| Formula | Symmetry | System | experiment | Method | Remark | Result |
|---|---|---|---|---|---|---|
| Fe3Sn | P6_3/mmc | nonmagnetic calculation | Fe3Sn (P63/mmc): volume 13.98 Å³/atom (diffraction) | GGA-PBEsol | - | volume per atom 12.3 Å^3/atom |
| KYPt2P2 | Pmm2 | - | - | GGA-PBE | - | D(E) averaged from about 0.2 eV below to about 0.2 eV above E_F 0.392 states/eV per atom |
| ordered TlGaS0.25Se1.75 | Pm | +2% equibiaxial strain in (001) | - | PET-OMat-S+D3(BJ) (machine-learned potential) | - | strain energy E_s 5.134 meV/atom; average in-plane normal stress (+ tensile, − compressive) 1.463 GPa |
| PdFe | Pm-3m | on the lattice of CoFe | - | GGA-PBEsol | doubtful | spin polarisation near the Fermi level -72.35 % |
| bismuth antimonate | Cmmm | uniaxial [001] strain of +1.6% | - | HSE06@PBE | - | calculated direct band gap 3.147 eV |
| Nb3Mo3NiAl | Pmm2 | - | - | DFT-LDA | - | volume per atom 15.1 Å^3/atom |
| InGa3Se4 | P3m1 | - | - | GW (G₀W₀@PBE) | - | calculated direct band gap 1.472 eV |
| ordered Ga0.625Al0.375Se | P3m1 | shear strain of +1.12% between the [1-100] and [0001] directions | - | PBE+D3(BJ) | - | calculated direct band gap 1.219 eV |
| SrAu2Se4 | I4_1/a | - | - | DFT-LDA | - | enthalpy of formation -0.62 eV atom⁻¹ |
| diniobium pentoxide | Pmm2 | - | Nb2O5 (amorphous): band gap 3.4 eV | HSE06@PBE | - | calculated E_gap 3.32 eV |
| Ir2GaPb | P-6m2 | - | - | GGA-PBE | - | enthalpy of formation 0.08 eV atom⁻¹ |
| MgSiNSb | P3m1 | uniaxial [0001] strain of -2% | - | SevenNet-0+D3(BJ) (machine-learned potential) | doubtful: it relaxed to a cell whose proportions differ from the given one's by over 8% | lowest Γ-point phonon frequency excluding acoustic modes (imaginary reported as negative) 97.07 cm-1 |